Calculated properties

According to r²SCAN, ordered Mg0.5Zn0.5Se in P-4m2 has a mean electronic dielectric constant ε∞ of 5.217 and a directionally averaged long-wavelength refractive index of 2.284.
When unstrained Ga2O3 (C2/m) is measured, the volume is 10.44 Å³/atom (273 K, diffraction). At the GFN1-xTB (tight binding) level, corundum-type Ga2O3 ((0001) in-plane biaxial strain of +1%) shows a volume per atom of 11 Å³ per atom.
At the HSE06@PBE level, Pb2ZrSnO6 in R3m (under 2.5 GPa) shows a calculated direct gap Eg,dir of 4.091 eV.
According to LDA, cubic LaAlO3 in Pm-3m ((001) in-plane biaxial strain of +0.8%) has a total energy per atom referenced to zero strain of 1.673 meV per atom and a mean in-plane stress (negative in compression) of 3.297 GPa.
According to PBEsol, ordered InTe0.5Se0.25S0.25 in I-4m2 ((001) in-plane biaxial strain of +1.5%) has a lattice strain perpendicular to the (001) planes of -0.947 %.
At the PET-MAD-S 1.6 (machine-learned potential) level, YCd2Ge2 in P-3m1 shows a C44 of 23.59 GPa, a Hill-averaged Poisson ratio of 0.299, an isotropic aggregate VP of 4.010 km s⁻¹, a transverse acoustic velocity vT in polycrystalline form of 2.148 km s⁻¹ and a Debye temperature from elastic constants of 250.4 K.
In the lab, ZnO (P63mc) shows a highest zone-centre phonon of 552 cm⁻¹ (the silent B1 mode, at 10 K, by inelastic neutron scattering, on a single crystal). According to RPBE, ZnO in F-43m (remark: without LO-TO splitting) has a highest optical phonon frequency at Γ of 340 cm^-1.
According to vdW-DF, a sheet of MnCdCl4 has an ionization potential (IP) of 6.8 eV.
At the PET-OMat-S (machine-learned potential) level, Fe2Co2BC in Pm shows a B0 of 216 GPa.
At the PBEsol level, WMnB8 in P2/m (using the CrMnB8 cell parameters) shows a near-Fermi-level density of states (DOS, window half-width ≈ 0.2 eV) of 0.186 states/eV per atom, a spin polarization ratio near the Fermi energy of 22.00 % and a largest local magnetic moment (spin contribution) of 0.536 μB.
According to r²SCAN, A15 Mo3Si in Pm-3n has a near-Fermi-level density of states (DOS, window half-width ≈ 0.2 eV) of 0.402 states/eV per atom.
At the PBEsol level, FePtNi2 in Pmmm shows a near-Fermi-level density of states (DOS, window half-width ≈ 0.2 eV) of 1.082 states/eV per atom, an average Fermi velocity of 2.644 10⁵ m/s, a spin polarization ratio near the Fermi energy of -54.93 % and a largest local magnetic moment (spin contribution) of 2.821 μB.
According to r²SCAN, ferruccite (NaBF4) in Cmcm (+1% biaxial strain in the (001) plane) has a calculated bandgap of 8.7 eV.
At the PBE level, ordered PbZr0.5Ti0.5O3 in Fm-3m shows a volume per atom of 14 Å³ per atom.
At the r²SCAN level, BaPb2Ti3O9 in Cmmm shows a theoretical density of 7.487 g/cm3, an average nearest-neighbor distance ⟨dNN⟩ of 2.137 Å, a lattice parameter a of 5.600 Å, a b lattice parameter of 16.79 Å, a lattice constant c of 3.960 Å and an average nearest-neighbor distance at the 12-coordinate Pb site of 2.794 Å.
At the MACE-MPA-0 (machine-learned potential) level, PtNi3GeSi3 in Pm (remark: without LO-TO splitting) shows a highest optical phonon frequency at Γ of 380 cm^-1.
According to PBEsol, Sc4LiPb in P-6m2 has a ΔEf of -0.1 eV atom⁻¹.
According to PBE, Hf2ZrTaO8 in Pmm2 ((001) in-plane biaxial strain of +0.5%) has a lattice parameter a of 3.611 Å, a b lattice parameter of 3.614 Å, a lattice constant c of 10.35 Å, a theoretical density of 9.304 g/cm3, an average nearest-neighbor distance ⟨dNN⟩ of 2.070 Å and a shortest Ta–neighbor distance in the first coordination shell of 2.049 Å.
According to PBE, AuCuSn2 in Pnnm (under uniaxial strain of -1% in the [010] direction) has a calculated bandgap of 0.0 eV.
According to LDA, NaTiSSe in Pmm2 ((001) in-plane biaxial strain of +1%) has a net spin moment of 0.2 Bohr magnetons per atom.
According to r²SCAN, MoAl2 in I4/mmm has a volume per atom of 15 Å³ per atom.
According to PBE, spinel MnV2O4 (remark: not the ground state) has a calculated bandgap of 0.0 eV.
According to r²SCAN, a sheet of MoVS4 (uniaxial strain of -1% in the sheet plane, transverse to the shortest primitive vector) has a near-Fermi-level density of states (DOS, window half-width ≈ 0.2 eV) of 0.452 states/eV per atom, a total energy per atom referenced to zero strain of 1.107 meV per atom and an in-plane uniaxial stress (+ tensile, − compressive) of -1.151 N/m.
At the PBE+D3(BJ) level, AlB3N3P in Pmm2 shows a maximum first-shell bond length around nitrogen of 1.566 Å.